When trigonal CdPbSe₂ in P3m1 (at 2 GPa) is calculated with r2SCAN, the volume is 32.1 Å^3/atom.

We ran r2SCAN on cubic BaO₃Zr in Pm3̄m and found that its volume is 14.9 Å^3/atom. Measurements on it find a volume of 14.73 Å³/atom (diffraction).